Simulation summary

Within BLYP, L10 CoPt (+1.2% uniaxial strain parallel to [110]) is found to have a magnetic moment of 1.14 μB/atom. In the lab, unstrained CoPt (P4/mmm) shows a net moment of 1.2 μB/atom.